Simulation summary

1. InAg₂O₄ [I4₁/a]: r²SCAN minimum optical phonon frequency ω_min at the Γ point (imaginary modes negative) 90.15 cm-1
2. B2 RuAl [Pm-3m], -1.5% biaxial strain in the (110) plane: PET-MAD-S 1.6 (machine-learned potential) elastic strain energy 7.676 meV per atom, average in-plane stress (tensile positive) -6.455 GPa
3. SnAl₂Ni₃ [P3̄m1]: HSE06 mean atomic volume 13 Å^3/atom
4. CaLaSe2 [P4/mmm]: PBEsol elastic stiffness coefficient c13 17.76 GPa, elastic stiffness coefficient c33 156.1 GPa, elastic stiffness coefficient c44 22.64 GPa, Poisson's ratio ν_H in the Hill approximation 0.264, speed of sound (longitudinal, polycrystalline) 4.647 km/s, v_t (polycrystal) 2.631 km/s
5. zinc metatitanate [Cmc2₁]: HSE06 computed lowest direct band-gap energy E_dir 4.131 eV; vs measured: ZnTiO3 (R-3): band gap = 3.06 eV
6. IO2F [Cc]: HSE06+D3(BJ) (remark: doubtful: it relaxed to a cell whose proportions differ from the given one's by over 8%) minimum optical phonon frequency ω_min at the Γ point (imaginary modes negative) 86.10 cm-1
7. tetragonal SrTiO3 [I4/mcm], +1.2% shear strain between [110] and [001]: rigid-ion Morse (force field) (remark: doubtful; without LO-TO splitting) highest-frequency Γ mode without LO–TO splitting 859 cm-1; vs measured: unstrained SrTiO3 (cubic perovskite, Pm-3m): highest zone-centre phonon = 546 cm⁻¹ (earlier experimental reports)
8. ZnMg₅O₆ [P6̄m2], +1% biaxial strain in the (11-20) plane: PBEsol elastic strain energy 1.141 meV per atom, average in-plane stress (tensile positive) 1.816 GPa
9. GeSi₂ [I4₁/amd]: PET-MAD-S 1.6 (machine-learned potential) formation energy 0.0 eV per atom
10. ZrIr2Cu [P4/mmm]: HSE12s K_0 234 GPa
11. BiAg₅Ba₂Se₅S [Cm]: r²SCAN ρ_calc 6.646 g/cm^3, mean nearest-neighbor separation 2.761 Å, unit-cell edge length a 14.21 Å, b-axis length 4.375 Å, lattice parameter c 11.69 Å, β (conventional cell) 94.60 degrees
12. ScC3O6H3 [R3m]: HLE16 (remark: doubtful) hole conductivity effective mass (directional harmonic mean) 1.933 m₀
13. Hf₄Te₃Se [C2]: r²SCAN unit-cell edge length a 5.283 Å, b-axis length 12.91 Å, lattice parameter c 5.279 Å, ρ_calc 10.84 g/cm^3, mean nearest-neighbor separation 2.815 Å, β (conventional cell) 90.02 degrees
14. Zr₄CP₃ [Pm3̄m]: r²SCAN formation energy -1.2 eV per atom
15. Ca₂O₂BrCl₂ [C2/m]: r2SCAN+rVV10 formation energy -2.1 eV per atom
16. Mo₂GaInO₈ [P3̄m1]: PBEsol minimum optical phonon frequency ω_min at the Γ point (imaginary modes negative) 20.49 cm-1, ⟨ε_∞⟩ 3.801, long-wavelength index of refraction (isotropic average) 1.950, optical anisotropy Δn (n_e − n_o) -0.110
17. Pt₂TaS₃Se₃ [P3m1]: HSE06+D3(BJ) mean atomic volume 19 Å^3/atom
18. Al₃B₂NAs₄ [R3m]: r2SCAN+SOC computed band gap 0.0 eV
19. silver aluminum telluride [R3̄m]: r2SCAN+D3(BJ)-ATM minimum optical phonon frequency ω_min at the Γ point (imaginary modes negative) 39.01 cm-1, ⟨ε_∞⟩ 8.443, long-wavelength index of refraction (isotropic average) 2.906
20. CdAg2TiS4 [I-4]: r²SCAN (remark: without LO-TO splitting) highest-frequency Γ mode without LO–TO splitting 401 cm-1
21. Ga₃MgBa [F222]: HSEsol N(E) within ~0.4 eV of E_F 0.296 states/eV per atom
22. TiScO [P4/nmm]: MACE-MPA-0 (machine-learned potential) K_0 121 GPa
23. MoSrS₄ [I4₁/a]: LDA+U (remark: without LO-TO splitting) highest-frequency Γ mode without LO–TO splitting 493 cm-1
24. SiSSe [Cmmm], at 2 GPa: rev-vdW-DF2 mean atomic volume 22 Å^3/atom
25. Mo₃Nb₂Ti [Amm2]: PBEsol room-temperature resistivity 15 μΩ cm
26. Li₉NS₃ [Pm3̄m]: PBEsol formation energy -1.1 eV per atom
27. Y5ScSe3S3 [Cm]: LDA (remark: doubtful: it includes the strain energy of another functional's geometry) formation energy -2.1 eV per atom
28. AlSb3Nb4O16 [P1]: PBEsol (remark: doubtful: the cell isn't fully relaxed) formation energy -2.3 eV per atom
29. SrGeSe₂ [Cm]: LAK CBM effective mass 0.56 m₀
30. IrZrLiSi [F4̄3m]: MS2 mean atomic volume 15 Å^3/atom
31. AlAg₂ [I4/mmm]: optB88-vdW (remark: without LO-TO splitting) highest-frequency Γ mode without LO–TO splitting 191 cm-1
32. B2 cesium iodide, at 0.5 GPa: PBEsol modulus of rigidity (Hill average) 9.23 GPa, aggregate Young's modulus Y (VRH) 23.08 GPa, elastic stiffness coefficient c11 27.89 GPa, elastic stiffness coefficient c12 9.19 GPa, elastic stiffness coefficient c44 9.14 GPa; vs measured: CsI (CsCl structure, Pm-3m) at ambient pressure: C11 = 24.5 GPa (single crystal, 298 K, adiabatic, ultrasonic); CsI (CsCl type, Pm-3m) at ambient pressure: shear modulus = 7.24 GPa (298 K, Hill average of measured single-crystal constants, ultrasonic pulse); CsI (Pm-3m) at ambient pressure: C12 = 6.664 GPa (300 K); CsI (cesium chloride, Pm-3m) at ambient pressure: C44 = 6.2 GPa (single crystal); CsI (cubic, Pm-3m) at ambient pressure: Young's modulus = 18 GPa (293 K, polycrystal average from single-crystal data)